First-principles data

[GGA-PBEsol] sylvanite AuAgTe4, uniaxial strain ∥ [010]: +1.5%, transverse dimensions constant: ΔE vs. the undeformed cell = 0.791 meV/atom, uniaxial normal stress (compression negative) = 0.650 GPa
[HSE06 hybrid DFT] WMoO6, sheet (remark: doubtful): ionization energy = 9.29 eV
[GGA-PBE] orthorhombic RuCo4Si10 (space group Immm), under biaxial strain of +1.5% in the (001) plane: cell volume per atom = 13.4 A^3/atom
[GGA-PBEsol] tetragonal LiInO2 (space group I4_1/amd), uniaxial strain ∥ [001]: +2%, transverse dimensions constant: minimum optical phonon frequency ω_min at the Γ point (imaginary modes negative) = 124.0 cm^-1
[GGA-PBEsol] BaCaMg4Sb4 (space group P2/m): formation enthalpy = -0.74 eV per atom
[GGA-PBEsol] zinc-blende HfC (space group F-43m): formation enthalpy = -0.29 eV per atom [observed: HfC (B1, Fm-3m): formation enthalpy -230.3 kJ/mol (298 K)]
[GGA-PBE] tetragonal Pb2SnHgTe4 (space group I4/mmm) (remark: doubtful: it includes the strain energy of another functional's geometry): formation enthalpy = -0.31 eV per atom
[r2SCAN meta-GGA] hexagonal La5Sb3 (space group P6_3/mcm): cell volume per atom = 33.1 A^3/atom
[GGA-PBE] CuCo3 (space group Cmmm), on the lattice of IrCo3: mean nearest-neighbour (NN) spacing = 2.561 Å, average distance from the Cu site to its 12 nearest neighbors = 2.570 Å
[GGA-PBEsol] tetragonal Ti5C2N3 (space group I4/mmm): cell volume per atom = 9.5 A^3/atom
[GGA-PBE] cubic CaHfMoO6 (space group F-43m): minimum optical phonon frequency ω_min at the Γ point (imaginary modes negative) = -176.1 cm^-1, mean electronic dielectric constant ε_∞ = 6.091
[GGA-PBE] MoCrSb4 (space group P2), -3% biaxial strain in the (010) plane: cell volume per atom = 22.8 A^3/atom
[PET-OMat-S (machine-learned potential)] HCdOCl (space group P63mc), -1.2% uniaxial strain along [11-20]: cell volume per atom = 16.0 A^3/atom [observed: unstrained HCdOCl (P63mc): volume 14.87 Å³/atom (diffraction)]
[GGA-PBE] orthorhombic Hf2ZrSnO8 (space group Pmm2): electron effective mass m* = 0.45 m0
[MACE-MPA-0 (machine-learned potential)] tetragonal Mg2CuZnO4 (space group P4mm): bulk modulus B = 160 GPa
[r2SCAN meta-GGA] WMoSe3Te, 2D form, +1.5% in-plane uniaxial strain perpendicular to the shortest lattice vector (remark: doubtful): ionization energy = 5.51 eV
[PET-MAD-S 1.6 (machine-learned potential)] Ta4AlTe4Se4 (space group F-43m): G_Hill = 16.97 GPa, Hill Young's modulus E_H = 46.13 GPa, elastic constant C11 = 69.83 GPa, elastic constant C12 = 47.15 GPa, elastic constant C44 = 22.22 GPa, ν_VRH = 0.359
[GGA-PBE] hexagonal Cu3Te2Se (space group P-6m2): cell volume per atom = 24.9 A^3/atom
[GGA-PBE] Sb2Se3, sheet: E_vac − E_CBM = 4.95 eV
[GGA-PBEsol] SrCl2 (space group I41/amd): calculated energy gap = 5.51 eV [observed: SrCl2 (Fm-3m): band gap 7.5 eV (Cl K and L2)]
[GGA-PBEsol] tetragonal MoN (space group I4/mmm) (remark: doubtful: it includes the strain energy of another functional's geometry): energy relative to the P63mc phase = 327.5 meV/atom
[r2SCAN meta-GGA] rock-salt ScN: calculated energy gap = 0.33 eV [observed: band gap 0.9 eV]
[GGA-PBE] trigonal Sn7Si (space group P3m1), under biaxial strain of +1.5% in the (10-10) plane: cell volume per atom = 35.2 A^3/atom
[MACE-MPA-0 (machine-learned potential)] orthorhombic Ba2TiSnO6 (space group Amm2): cell volume per atom = 14.1 A^3/atom